Simulation summary

MS1 run on cubic Pb₂FeSbO₆ (Fm-3m, cubic) (remark: not the ground state; doubtful: the cell isn't fully relaxed) finished: net magnetization = 0.50 μB per atom
r2SCAN meta-GGA run on monoclinic OsS₂Br₁₂ (C2/m, monoclinic), using the OsSe₂Br₁₂ cell parameters finished: net magnetization = 0.13 μB per atom
r2SCAN meta-GGA run on tetragonal HfPdCo (I4mm, tetragonal) finished: enthalpy of formation = -0.43 eV/atom
DFT (PBEsol) run on tetragonal FeTi₂Si₂ (P4/mbm, tetragonal) finished: length of lattice vector a = 5.984 Å, cell length c = 3.781 Å, ρ_calc = 5.095 g/cm³, average nearest-neighbour interatomic distance = 2.384 Å
r2SCAN meta-GGA run on hexagonal LuCo₃CuC (P6/mmm, hexagonal), ε = +1.6% along [0001], all other strain components zero finished: average DOS within approximately ±0.4 eV of the Fermi level = 0.872 states/eV per atom, strain energy per atom = 3.177 meV per atom, axial stress under uniaxial loading (tensile positive) = 5.611 GPa
r2SCAN meta-GGA run on monoclinic Cs₄HClBr₂ (P2/m, monoclinic) (remark: doubtful) finished: average electron effective mass = 0.81 m_e
GFN1-xTB (tight binding) run on monoclinic Ga₅P₃As₂ (C2, monoclinic), under +3.38% shear between [010] and [001] finished: strain energy per atom = 3.608 meV per atom, shear stress σ_s = 1.508 GPa
vdW-DF-C09 run on monoclinic Ni₂CuAuSe₈ (C2/m, monoclinic) finished: average DOS within approximately ±0.4 eV of the Fermi level = 0.488 states/eV per atom
DFT (PBEsol) run on orthorhombic Sc₇Fe₂Te₂ (Imm2, orthorhombic) finished: net magnetization = 0.06 μB per atom
AM05 run on trigonal CuZrF₆ (copper(II) hexafluorozirconate) (P-3, trigonal) (remark: doubtful: it includes the strain energy of another functional's geometry) finished: enthalpy of formation = -2.90 eV/atom
DFT (PBEsol) run on rhombohedral Y₂ScGaO₆ (R-3, rhombohedral) finished: average electron effective mass = 0.81 m_e
MACE-MPA-0 (machine-learned potential) run on monoclinic Fe₇Ga₃ (C2/m, monoclinic) finished: enthalpy of formation = -0.09 eV/atom
DFT (PBEsol) run on tetragonal MgCdTeSe (P4/mmm, tetragonal) finished: average DOS within approximately ±0.2 eV of the Fermi level = 0.160 states/eV per atom, average electron speed at the Fermi level = 4.215 10⁵ m/s
r2SCAN+D3(BJ) run on hexagonal He (helium) (P6₃/mmc, hexagonal) (remark: doubtful) finished: ρ_calc = 0.449 g/cm³, average nearest-neighbour interatomic distance = 2.754 Å, length of lattice vector a = 2.754 Å, cell length c = 4.505 Å, mean He-site bond distance (CN = 12) = 2.756 Å
DFT-LDA run on trigonal SnPt₃S₈ (P-3m1, trigonal), using the SnPt₃Se₈ cell parameters finished: calculated electronic band gap = 0.30 eV
GFN1-xTB (tight binding) run on monoclinic InGa₄P₅ (Cm, monoclinic) finished: polycrystalline shear modulus in the Voigt-Reuss-Hill approximation = 37.22 GPa, Young's modulus E in the Hill approximation = 95.11 GPa, polycrystalline Poisson's ratio ν (Hill average) = 0.278, Vickers hardness (empirical model) = 5.620 GPa, longitudinal wave velocity of the polycrystalline aggregate = 5.521 km/s, transverse acoustic velocity v_T in polycrystalline form = 3.064 km/s
G0W0+BSE run on tetragonal Na₂H₄InO₄Cl (P4/nmm, tetragonal) finished: E_b (lowest direct exciton) = 1.415 eV, excitation energy of the lowest-lying bright excitonic state = 5.168 eV, refractive index at 589 nm including excitonic effects = 1.624
PET-OMat-S (machine-learned potential) run on tetragonal NbCoAl₅ (P4/mmm, tetragonal) finished: polycrystalline shear modulus in the Voigt-Reuss-Hill approximation = 66.44 GPa, Young's modulus E in the Hill approximation = 166.1 GPa, elastic stiffness constant C11 = 178.5 GPa, elastic stiffness constant C12 = 76.12 GPa, elastic stiffness constant C13 = 66.25 GPa, elastic stiffness constant C33 = 223.2 GPa
r2SCAN-L run on hexagonal MnCo₃ (P6₃/mmc, hexagonal) finished: average DOS within approximately ±0.2 eV of the Fermi level = 1.240 states/eV per atom, spin polarisation near the Fermi level = 62.79 %, largest on-site spin moment = 1.741 μ_B; vs experimental value: Co0.75Mn0.25 (alloy, Fm-3m): ordered moment = 0.6 μB (for Co, average moment)
HSE12 run on GaSeF (P63mc) finished: calculated electronic band gap = 1.77 eV
r2SCAN meta-GGA run on CaAlCl5 (C2/c) finished: mean Al-site bond distance (CN = 6) = 2.330 Å
r2SCAN meta-GGA run on Pb5S2SeTe2 (I4mm) finished: directionally averaged hole effective mass (harmonic mean) = 0.303 m_e
HSE06 hybrid DFT run on LiCu3 (Pm-3m), on the lattice of AuCu3 finished: average DOS within approximately ±0.2 eV of the Fermi level = 0.293 states/eV per atom
GW (G₀W₀@HSE06) run on trigonal In₃Al₃Sb₂As₄ (P3m1, trigonal) finished: photon energy at which the absorption coefficient reaches 10 μm⁻¹ = 2.623 eV, reflectivity R(λ = 589 nm) = 30.98 %, refractive index at 589 nm = 3.493, absorption index k at 589 nm = 0.235, refractive index at 193 nm = 1.450, absorption index k at 193 nm = 2.686
MVS run on VPt2S4Te2 (C2/m) finished: average DOS within approximately ±0.2 eV of the Fermi level = 0.388 states/eV per atom, largest on-site spin moment = 1.516 μ_B
HSE06 hybrid DFT run on rhombohedral CaSb₂RuO₆ (R3, rhombohedral) (remark: doubtful) finished: calculated electronic band gap = 1.57 eV
SCAN+rVV10 run on orthorhombic Sc₂S₂Se (Immm, orthorhombic) finished: directionally averaged hole effective mass (harmonic mean) = 0.349 m_e
r2SCAN+D4 run on GaAl4As2Sb3 (I-4m2) finished: volume = 26.5 Å^3/atom
MS0 run on trigonal Mn₆SSeTe₄ (P3m1, trigonal) (remark: doubtful: it includes the strain energy of another functional's geometry) finished: enthalpy of formation = -0.49 eV/atom
r2SCAN+D3(BJ) run on hexagonal LuCl₃ (lutetium chloride) (P6₃/m, hexagonal) finished: calculated minimum direct band gap = 4.389 eV
SevenNet-0 (machine-learned potential) run on tetragonal Fe₂MnB₂ (P4/mbm, tetragonal) (remark: doubtful: it relaxed to a cell whose proportions differ from the given one's by over 8%; without LO-TO splitting) finished: highest optical phonon frequency at Γ = 815 cm-1
SOGGA11 run on tetragonal RbAuC₂ (P4/mmm, tetragonal) (remark: doubtful: it relaxed to a cell whose proportions differ from the given one's by over 8%) finished: B_0 = 25 GPa